First-principles data

CaZnSi in P6_3/mmc, (11-20) slab, 10.4 Å thick
functional: HSE
theoretical bandgap energy: 0.63 eV

Mg14YSn in Amm2, Cd substituting for Mg (site 4 of 7), 1 in 42
functional: OFR2
remark: doubtful: it includes the strain energy of another functional's geometry
substitution energy E_sub: -0.29 eV

CsTl2NbTe4 in I-42m, (0 0 1) slab, 9.0 Å thick
functional: DFT-LDA
theoretical bandgap energy: 1.73 eV

Ta3Ru2Al in P4/mmm, (1 1 0) slab, 4.2 Å thick
functional: HSE12s+SOC
N(E) within ~0.2 eV of E_F: 0.772 states/eV per atom

K2H6CoP2O8 in C2/m
functional: PBEsol+DMFT
largest paramagnetic-state d-shell local moment at long times: 2.889 μ_B
largest instantaneous d-shell moment m_inst: 2.908 μ_B

bismuth telluride (Bi2Te3) in Pnma
functional: rVV10
volume: 36.4 Å³ per atom
experiment: Bi2Te3 (R-3m): volume = 33.95 Å³/atom (diffraction)

K2PdS2, thin film exposing the (100) face, approx. thickness 9 Å, Na instead of the outermost K
functional: optPBE-vdW
electron work function: 3.57 eV

TaTi4C5 in I4/m, (0 0 1) slab, 6.5 Å thick
functional: PET-OMat-S (machine-learned potential)
surface energy per unit area: 1.59 J m⁻²

Rh5Ni, (110) film, about 8 Å thick ({100} on the underlying cubic axes), with Co for the outermost Ni
functional: HSE
remark: doubtful
electron work function: 4.73 eV

Sn2Si4C3Ge3 in Pm, neutral antisite Si on the Sn sublattice (next to 1 C), periodic cell with 24 atoms
functional: r²SCAN
maximum displacement of a host atom from its unrelaxed position: 0.283 Å

Cu2SiS3 in Fdd2, (0 1 0) slab, 11.0 Å thick
functional: r2SCAN+D3(BJ)-ATM
remark: doubtful: it includes the strain energy of another functional's geometry
surface energy per unit area: 0.62 J m⁻²

LiAlP2S6 in C2/c, two-dimensional crystal, 2-layer slab
functional: mBEEF
theoretical bandgap energy: 3.43 eV

chalcopyrite zinc silicon phosphide, substitutional Pt on the Zn site, dopant: Pt, 25%
functional: DSH
remark: doubtful
M_tot per cell: 0.000 μ_B

Sc2AuAl3 in R-3m, substitutional Ag on the Au site, substituted fraction x = 1/8
functional: TASK
N(E) within ~0.4 eV of E_F: 0.590 states/eV per atom

Au4CuGa in Cmmm, (010) surface, 16.3 Å film
functional: vdW-DF3-opt2
theoretical bandgap energy: 0.00 eV

Ba2SrCaP2O in Immm
functional: WC
remark: doubtful: it includes the strain energy of another functional's geometry
alloy formation enthalpy from the I4/mmm parent compounds Ba2Sr2P2O and Ba2Ca2P2O: 10.68 meV/atom